{"compound": "Ga3Al4BN8", "space_group": "P3m1, #156", "method": "PBE0", "calculated VBM–CBM gap [eV]": 4.87}
{"compound": "ordered PbZnS1.5Te0.5", "space_group": "Amm2, #38", "method": "LDA", "calculated VBM–CBM gap [eV]": 0.30}
{"compound": "FrK2AgAu2Sb2", "space_group": "C2/m", "method": "HSE06", "calculated VBM–CBM gap [eV]": 1.39}
{"compound": "silver copper sulfide AgCuS", "space_group": "Cmcm, #63", "method": "WC", "calculated VBM–CBM gap [eV]": 0.20, "experiment": "AgCuS (room-temperature orthorhombic (beta), Cmc21): band gap 0.9 eV (optical diffuse reflectance)"}
{"compound": "magnesium vanadium oxide Mg2VO3", "space_group": "Immm, #71", "method": "HSE06", "calculated VBM–CBM gap [eV]": 3.27}
{"compound": "β-SrGeP2O8", "system": "(001) plane strained biaxially by +2.4%, remaining dimensions unchanged", "method": "DD-r²SCANH", "calculated VBM–CBM gap [eV]": 8.07}
{"compound": "niobium tungsten molybdenum selenide NbWMoSe6", "space_group": "P3m1, #156", "system": "lattice fixed to that of NbWMoS6", "method": "HSEsol+SOC", "calculated VBM–CBM gap [eV]": 0.00}
{"compound": "ordered Cd0.875Mg0.125Se0.125Te0.875", "space_group": "R3m, #160", "method": "r2SCAN", "calculated VBM–CBM gap [eV]": 0.98}
{"compound": "NpH3", "space_group": "P-3m1", "system": "+3.6% biaxial strain in the (0001) plane", "method": "HSE06", "calculated VBM–CBM gap [eV]": 0.00}
{"compound": "In4AlPBi4", "space_group": "Imm2, #44", "system": "lattice fixed to that of In4AlPSb4", "method": "HSE06", "calculated VBM–CBM gap [eV]": 0.00}
{"compound": "C28H32CdO9", "space_group": "C2, #5", "method": "HSE06+D3", "calculated VBM–CBM gap [eV]": 3.83}
{"compound": "scheelite-type BaMoO4", "space_group": "I41/a", "system": "-3% biaxial strain in the (001) plane", "method": "TASK", "calculated VBM–CBM gap [eV]": 5.08, "experiment": "unstrained BaMoO4 (scheelite, I41/a): optical gap 4.3 eV (powder, solid-state synthesis at 900 C, crystallite size 154 nm, UV-Vis absorption)"}
{"compound": "PI5", "space_group": "P4/nmm, #129", "system": "P = 2 GPa", "method": "rev-vdW-DF2", "calculated VBM–CBM gap [eV]": 0.00}
{"compound": "SrTlO6I", "space_group": "P312, #149", "method": "HSEsol", "calculated VBM–CBM gap [eV]": 3.26}
{"compound": "Ba9Ge4O", "space_group": "I4/m, #87", "method": "PBEsol", "remark": "doubtful: the gap is so narrow that the bands may be crossed or inverted", "calculated VBM–CBM gap [eV]": 0.04}
{"compound": "ordered Sr2Ag2As0.5P0.5Bi", "space_group": "P3m1, #156", "method": "M05-2X", "remark": "doubtful", "calculated VBM–CBM gap [eV]": 2.06}
{"compound": "NbBSe", "space_group": "R-3m", "method": "HSEsol", "calculated VBM–CBM gap [eV]": 0.00}
{"compound": "PbTiSe3", "space_group": "Amm2", "method": "HSE06", "calculated VBM–CBM gap [eV]": 0.95}
{"compound": "Hf2WCo3AlGe2", "space_group": "Pm, #6", "system": "lattice fixed to that of Ti2WCo3AlGe2", "method": "HSE06", "calculated VBM–CBM gap [eV]": 0.00}
{"compound": "Cu2ZnGeS2Te2", "space_group": "C2, #5", "method": "HSEsol+SOC", "calculated VBM–CBM gap [eV]": 0.95}
{"compound": "zinc-blende TiC", "space_group": "F-43m", "method": "rSCAN", "calculated VBM–CBM gap [eV]": 0.69}
{"compound": "intermetallic MnFe3Co2Pt4", "space_group": "Pmm2, #25", "system": "lattice fixed to that of MnFe3Co2Ni4", "method": "HSE03", "calculated VBM–CBM gap [eV]": 0.00}
{"compound": "lead tin sulfide PbSnS2", "space_group": "Amm2, #38", "method": "HSE06@PBE", "calculated VBM–CBM gap [eV]": 1.03, "experiment": "PbSnS2 (Pnma): optical gap 1.05 eV"}
{"compound": "Mn7Ru", "space_group": "I4/mmm", "system": "on the lattice of V7Ru", "method": "PBEsol", "calculated VBM–CBM gap [eV]": 0.00}
{"compound": "La6PAs5", "space_group": "C2/m, #12", "system": "applied [001]–[010] shear of +3%", "method": "HSE06", "calculated VBM–CBM gap [eV]": 0.00}
{"compound": "gallium hydride GaH3", "space_group": "R-3c, #167", "system": "P = 10 GPa", "method": "PBEsol", "calculated VBM–CBM gap [eV]": 0.00}
{"compound": "β-tetrathiafulvalene (C6H4S4)", "method": "GW (G₀W₀@r²SCAN)", "calculated VBM–CBM gap [eV]": 3.62}
{"compound": "Li2Ba2AsBi", "space_group": "P-6m2, #187", "method": "vdW-DF-C09", "calculated VBM–CBM gap [eV]": 0.68}
{"compound": "intermetallic Sr4AuZn3", "space_group": "Pmm2, #25", "method": "vdW-DF-C09", "calculated VBM–CBM gap [eV]": 0.00}
{"compound": "IrB2", "space_group": "Pmmn", "system": "at 15 GPa", "method": "r2SCAN", "calculated VBM–CBM gap [eV]": 0.00}
{"compound": "BaCa2GaO4F", "space_group": "I4/mcm", "system": "-2% biaxial strain in the (001) plane", "method": "PBEsol", "calculated VBM–CBM gap [eV]": 4.38}
{"compound": "In5SnSb2AsTe", "space_group": "P1, #1", "system": "+3% isotropic strain within the (001) plane", "method": "r2SCAN", "calculated VBM–CBM gap [eV]": 0.00}